Simulation summary

At the r2SCAN+U level, Mg4MnO5 [C2/m] shows a density of 3.99 g/cm³ and an energy above competing phases of 16 meV/atom.

At the r2SCAN0 level, Rb2ThF6 [P-62m] shows a volume of 17.1 Å³ per atom. As measured, it has a volume of 17.29 Å³/atom (diffraction).

At the DFT (HSE06) level, CoF2 [Pa-3] (start: HSE06) shows a band gap of the HSE06 run from which G0W0 starts of 5.02 eV.

According to a learned potential, on a structure that the potential relaxed and DFT didn't, Cs$_{3}$P$_{7}$ [P4$_{1}$, No. 76] has a volume by a learned potential, on a structure that it relaxed and DFT didn't of 33.60 Å³ per atom, a formation energy by a learned potential, on a structure that it relaxed and DFT didn't of -0.476 eV per atom and an energy above rivals by a learned potential, on a structure that it relaxed and DFT didn't of 31 meV per atom.

According to r2SCAN meta-GGA, BiCr2Te4 [P2/m] has a density of 6.51 g/cm³, an energy above competing phases of 82 meV/atom, a cohesive energy of 2.93 eV/atom and a states at Fermi level of 0.24 per eV per atom.

At the DFT-LDA level, MgMnSe$_{2}$ [I-42d, No. 122] shows an energy of formation of -0.64 eV per atom.

According to r2SCAN+U, La2NiFeO6 [P21/c] has a largest atomic moment of 3.73 μB, a magnetisation of 0.59 T, a size of the spin polarisation at Fermi level of 100 % and a lead of parallel spins over the best other order of 12 meV per magnetic atom.

At the r2SCAN+rVV10 level, beta-Cu$_{2}$HgI$_{4}$ shows a volume of 32.1 Å³ per atom. In the lab, it shows a volume of 32.45 Å³/atom (diffraction).